Simulation summary

formula, symmetry, experiment, theory, result
OsF5, C2221, -, r2SCAN+rVV10, largest atomic moment 1.27 μB; magnetisation 0.00 T; lead of parallel spins over the best other order -32 meV per magnetic atom
double perovskite Pb2CoTeO6, No. 12, "Pb2CoTeO6 (monoclinic ordered double perovskite, P21/c): ordered moment 2.43 μB (for Co, 5 K, neutron powder diffraction)", r2SCAN, largest atomic moment 2.54 μB; magnetisation 0.00 T; lead of parallel spins over the best other order -22 meV per magnetic atom
FeVO2(OH)2, Fdd2, -, r2SCAN+U, largest atomic moment 3.95 μB; magnetisation 0.00 T; lead of parallel spins over the best other order -87 meV per magnetic atom
Rb2CoI4, P21/m, -, r2SCAN+rVV10, largest atomic moment 2.44 μB; magnetisation 0.00 T
BiGeOsO6, No. 149, -, r2SCAN, largest atomic moment 1.31 μB; magnetisation 0.00 T; lead of parallel spins over the best other order -66 meV per magnetic atom
GdC2, Cmcm, -, r2SCAN, largest atomic moment 6.92 μB; magnetisation 0.00 T; size of the spin polarisation at Fermi level 0.0 %; lead of parallel spins over the best other order -6.8 meV per magnetic atom
FeSi2S5, C2221, -, r2SCAN, largest atomic moment 3.20 μB; magnetisation 0.00 T; lead of parallel spins over the best other order -144 meV per magnetic atom
SrCaCo2O5, No. 26, -, r2SCAN, largest atomic moment 2.69 μB; magnetisation 0.10 T; lead of parallel spins over the best other order -86 meV per magnetic atom